Simulation summary

PBE0 gives cuprite (dicopper oxide) (uniaxial [111] strain of +1%) a computed energy gap of 2.6 eV. In the lab, unstrained Cu2O (cuprite, Pn-3m) shows a band gap of 2.1 eV.

r2SCANh predicts that ScInSiGeO7 (P1) (+2.4% biaxial strain in the (001) plane) has a computed energy gap of 4.8 eV.

HSE06@PBE predicts that AlGa₄InP₆ (P3m1) has a computed energy gap of 1.7 eV.

PBE+D3(BJ) predicts that wurtzite indium(III) antimonide (P6₃mc) ((11-20) in-plane biaxial strain of +1%) has a computed energy gap of 0.0 eV. In the lab, unstrained InSb (cubic, F-43m) shows a band gap of 0.18 eV (300 K).

HSE06@PBE predicts that BeSeTeZn (P3m1) ((0001) in-plane biaxial strain of +3%) has a computed energy gap of 2.1 eV.

DFT-PBEsol gives O₂PdSr (P4/mmm) ((100)-plane biaxial strain: +2%, cell clamped out of plane) a computed energy gap of 0.0 eV.

DFT-PBEsol predicts that CaCd₂P₂ (P-3m1) (uniaxial [11-20] strain of -0.8%) has a computed energy gap of 0.9 eV. Experimentally, unstrained CaCd2P2 (P-3m1) has a band gap of 1.58 eV (powder, photoluminescence).

DFT-PBE gives lithium indium oxide (LiInO₂) (R-3m) (uniaxial [0001] strain of -1.5%) a computed energy gap of 2.4 eV. Experiment gives LiInO2 (I41/amd) an optical gap of 4.0 eV (from a Tauc plot, at an unstated temperature, by diffuse reflectance, on a powder).

DFT-PBE gives FeI₆Sr₂ (Fm-3m) a computed energy gap of 0.6 eV.

PBE+D3(BJ) predicts that Sn3Ge3N8 (C2) (+1% uniaxial strain along [100], other dimensions held) has a computed energy gap of 0.5 eV.

GW (G0W0@PBE) predicts that Al₂SSe (P-3m1) has a computed energy gap of 2.1 eV.

DFT-HSE06 gives YAl3O6 (R3) (on the lattice of ScAl3O6) a computed energy gap of 7.2 eV.

DFT-HSE06 predicts that 2H-copper(I) aluminate (P6₃/mmc) has a computed energy gap of 3.5 eV.

DFT-PBE predicts that silicon dioxide (SiO₂) (Pna2₁) (uniaxial [001] strain of -1.5%) has a computed energy gap of 5.7 eV. When unstrained SiO2 (phase not stated) is measured, the band gap is 8.8 eV.

DFT-PBEsol gives K5AgSe3 (P-62m) a computed energy gap of 1.0 eV.

PBE0 gives BrIKRb (P4/mmm) ((001) in-plane biaxial strain of +2.4%) a computed energy gap of 5.6 eV.

DFT (LDA) gives Mo₃S₈Ta (P-6m2) ((0001)-plane biaxial strain: +3%, cell clamped out of plane) a computed energy gap of 0.0 eV.

DFT-PBEsol predicts that MgCdZn2S4 (P3m1) (P3m1 order with 10% unlike pairs) has a computed energy gap of 1.5 eV.

DFT-PBEsol predicts that O₆Pb₂SnTi (P4/mmm) (under 6 GPa pressure) has a computed energy gap of 2.4 eV.

B3LYP predicts that wurtzite cadmium(II) oxide has a computed energy gap of 1.2 eV. Measurements on CdO (Fm-3m) find an optical gap of 2.3 eV.

SCAN gives potassium hydrogen fluoride (KHF₂) (I4/mcm) ((110) in-plane biaxial strain of -2.4%) a computed energy gap of 8.4 eV.

DFT-HSE06 gives Al₂As₆Ga₃Sc (P3m1) a computed energy gap of 1.5 eV.

DFT-PBEsol gives C₇GeSi₆ (I-4m2) a computed energy gap of 1.2 eV.

mBJ predicts that HfO₈Si₂Zr (I-4m2) has a computed energy gap of 5.7 eV.

HSEsol gives YLuSi2O7 (C2) (on the lattice of LuInSi2O7) a computed energy gap of 6.5 eV.

DFT-PBEsol predicts that TaSbSe5 (Pm) (at 2 GPa) has a computed energy gap of 0.0 eV.

GW (G0W0@PBE) gives B3 aluminium phosphide ((111) in-plane biaxial strain of +2%) a computed energy gap of 2.2 eV. When unstrained AlP (zincblende, F-43m) is measured, the band gap is 2.45 eV (298 K, indirect).

DFT-r2SCAN predicts that BiTaO4 (Cmmm) has a computed energy gap of 2.1 eV. Experiment gives BiTaO4 (phase not stated) a band gap of 2.6 eV.

DFT-PBEsol predicts that PdNiGaAl (P4mm) has a computed energy gap of 0.0 eV.

DFT-r2SCAN predicts that NbO₄V (I4₁md) (↑↓↑↓ spin stacking of (001) planes) has a computed energy gap of 0.4 eV.

DFT (LDA) gives Al₆Cu₂Mn₃Ni (P2/m) (under 6 GPa pressure) a computed energy gap of 0.0 eV.

HSEsol gives tetragonal germanium(IV) sulfide (I-42d) a computed energy gap of 3.4 eV. When GeS2 (amorphous) is measured, the optical gap is 3.15 eV.